First-principles data

| crystal | space group | case | functional | remark | V/N [Å3/atom] | experiment |
|---|---|---|---|---|---|---|
| LiN3 (lithium azide) | C2/m | - | vdW-DF2 | - | 11.2 | - |
| Fe3Ni3Sb2As | P-6 | - | SevenNet-0 (machine-learned potential) | not the ground state | 14.6 | - |
| HfZrS2Te2 | Cm | - | rVV10 | - | 27.5 | - |
| HfZr3Br8 | R3m | - | r2SCAN+D3(BJ) | - | 24.7 | - |
| Al2MoVN4 | P3m1 | - | PBEsol | - | 8.9 | - |
| W4Si7Ge | Imm2 | - | r2SCAN+SOC | - | 13.6 | - |
| Ba4Zn5Bi | C2/m | - | PBEsol | - | 29.2 | - |
| Mg3SnS2Te2 | P3m1 | at 6 GPa | r²SCAN | - | 26.4 | - |
| GeSn9 | R3m | - | PBEsol | - | 33.7 | - |
| Pd2CuAu | P4/mmm | - | PBEsol | - | 14.3 | - |
| wurtzite boron monophosphide | P6_3mc | - | PET-OMAD-S (machine-learned potential) | - | 11.6 | BP (F-43m): volume = 11.77 Å³/atom (diffraction) |
| PbCd2S3 | Imm2 | +3% uniaxial strain along [001] | MACE-MPA-0 (machine-learned potential) | - | 29.3 | - |
| In2B2AsSb3 | P-4m2 | - | PET-OMAD-S (machine-learned potential) | - | 23.9 | - |
| Cs2AgTlCl4F2 | I4/mmm | - | GAM | - | 28.3 | - |
| YNiP | P6_3/mmc | - | PBEsol | - | 16.4 | - |
| AlInN2 | Pmc2_1 | - | PBEsol | - | 12.8 | - |